Crystal & Symmetry & System & lab value & Functional & Remark & Result \\
\hline
trigonal Cu2IrLa4Si3HBr & P3m1 & - & - & r2SCAN meta-GGA & - & shear modulus 37 GPa; Young's modulus 95 GPa \\
triclinic Nb6AlSc4MnO24 & P-1 & - & - & r2SCAN meta-GGA & - & formation energy -3.17 eV per atom \\
monoclinic BeGeSi29N40 & Pm & (10-1) slab & - & r2SCAN meta-GGA & may be polar & surface energy 2.55 J/m² \\
rhombohedral GaMg2SbO6 & R3 & - & - & HSE06 hybrid DFT & - & formation energy -2.16 eV per atom \\
W6GaSi & Pmma & - & - & r2SCAN meta-GGA & - & density 16.35 g/cm³; energy above competing phases 42 meV/atom; cohesive energy 6.95 eV/atom; states at Fermi level 0.24 per eV per atom \\
cubic La2O3 & Ia-3 & - & La2O3 (P-3m1): electronic permittivity = 4 (refractive index squared) & HSE06 hybrid DFT & - & electronic permittivity 3.72; lowest optical vibration at Γ 79 cm⁻¹; highest vibration at Γ, with the longitudinal shift 548 cm⁻¹ \\
orthorhombic LiTe & Pmmn & (013) slab & - & r2SCAN+D4 & - & work function 5.41 eV \\
cubic Sr3AsI3 & I4_132 & - & - & r2SCAN meta-GGA & - & density 4.24 g/cm³; energy above competing phases -18 meV/atom; cohesive energy 3.56 eV/atom \\
orthorhombic FeNi14CaO16 & Cmmm & - & - & r2SCAN+U & - & bulk modulus 200 GPa \\
tetragonal HfMgLu2N4 & I4/mmm & - & - & r2SCAN meta-GGA & - & bulk modulus 194 GPa \\
Ca2Cu2Si & I4/mmm & (114) surface & - & r2SCAN meta-GGA & - & work function 2.78 eV \\
tetragonal Cs2SH2Se & P4_2/m & (120) slab & - & r2SCAN+rVV10 & - & surface energy 0.30 J/m² \\
trigonal Ga2O3 & P-3 & no spin & Ga2O3 (C2/m): volume = 10.44 Å³/atom (273 K, diffraction) & r2SCAN+rVV10 & - & volume 10.8 Å³ per atom \\
wurtzite BSb & - & interstitial hydrogen & - & the study of a defect (r2SCAN, against HSE06's band edges) & - & defect's formation energy in mid-gap, under the growth that favours it 1.98 eV \\
triclinic SbS2 & P-1 & - & - & r2SCAN+rVV10 & - & volume 24.1 Å³ per atom \\
trigonal GeI2 & P-3m1 & - & - & r2SCAN+D4 & - & share of the equilibrium shape on its main form of face 43 %; flatness of the equilibrium shape 2.04; elongation of the equilibrium shape 1 \\
CaSi2Se5 & Cmce & - & - & r2SCAN meta-GGA & - & bulk modulus 25 GPa \\
cubic IrCoSc4 & F-43m & - & - & r2SCAN meta-GGA & the magnetic order is undecided & net magnetic moment 0.07 μB per atom \\
ferroelectric orthorhombic HfO2 & - & (100) slab & - & r2SCAN meta-GGA & - & surface energy 1.70 J/m² \\
monoclinic RuC16S7F48 & Cm & - & - & r2SCAN+rVV10 & - & volume 13.2 Å³ per atom \\
ScTaB3H & R-3m & - & - & r2SCAN meta-GGA & - & mean surface energy of the equilibrium shape 1.22 J/m²; share of the equilibrium shape on its main form of face 61 %; flatness of the equilibrium shape 3.77; elongation of the equilibrium shape 1; sphericity of the equilibrium shape 0.70; formation energy of a 5 nm particle -0.677 eV per atom \\
Mg2SnI6 & P-31m & - & - & HSE06 hybrid DFT & - & calculated band gap 3.17 eV \\
orthorhombic Hf3CTe & Cmcm & - & - & r2SCAN meta-GGA & - & net magnetic moment 0.00 μB per atom \\
monoclinic AuAgSe & P2_1/m & - & - & HSE06 hybrid DFT & - & calculated band gap 0.18 eV \\
orthorhombic Os2Mn3Si & Immm & no spin & - & r2SCAN meta-GGA & - & density 13.36 g/cm³; cohesive energy 4.89 eV/atom; states at Fermi level 1.161 per eV per atom \\
rhombohedral GaNiGe & R-3m & - & - & DFT (PBEsol) & - & formation energy -0.32 eV per atom \\
triclinic Nb3Zr4AuLi12Te8O48 & P1 & - & - & r2SCANh & - & formation energy -1.99 eV per atom \\
LiCuI2 & I-42d & (102) surface & - & r2SCAN+rVV10 & - & surface energy 0.24 J/m² \\
triclinic Ga6CdMg16PbAg8S32 & P1 & (10-1) slab & - & r2SCAN meta-GGA & may be polar & surface energy 0.60 J/m² \\
tetragonal ordered Ge0.2Si0.8 & P4_12_12 & - & - & the study of doping limits (r2SCAN+rVV10, against HSE06's band edges) & - & p-type doping limit above the valence-band top -0.54 eV; n-type doping limit below the conduction-band bottom -0.83 eV; higher doping limit -0.54 eV \\
2H-MoS2 & - & - & density = 4.9 g/cm³ (given as specific gravity), cohesive energy = 5.13 eV per atom (heats of formation) & r2SCAN+rVV10 & - & density 4.86 g/cm³; energy above competing phases 5 meV/atom; cohesive energy 5.02 eV/atom \\
CoAl2Te4 & P-3m1 & - & - & r2SCAN+rVV10 & the magnetic order is undecided & largest atomic moment 1.23 μB; magnetisation 0.06 T; size of the spin polarisation at Fermi level 100 %; lead of parallel spins over the best other order 1 meV per magnetic atom \\